KOH (P21/c): theory against experiment

Volume: calculated: PET-OMat (a learned potential that was trained on PBE), at its own relaxed structure and not DFT's 14.31 Å³/atom; vdW-DF-cx 13.52 Å³/atom; PBE0 14.11 Å³/atom; optB88-vdW 13.55 Å³/atom; PET-MAD (a learned potential that was trained on r2SCAN), at its own relaxed structure and not DFT's 13.63 Å³/atom; r2SCANh 13.52 Å³/atom; GGA-PBEsol 13.18 Å³/atom; HSE 14.06 Å³/atom; r²SCAN 13.59 Å³/atom; AM05 13.72 Å³/atom; MACE-MPA-0+D3(BJ) (machine-learned potential) 13.66 Å³/atom; DFT-LDA 12.16 Å³/atom; vdW-DF2 14.88 Å³/atom; r2SCAN+D3 13.23 Å³/atom | expt.: 14.04 Å³/atom (diffraction)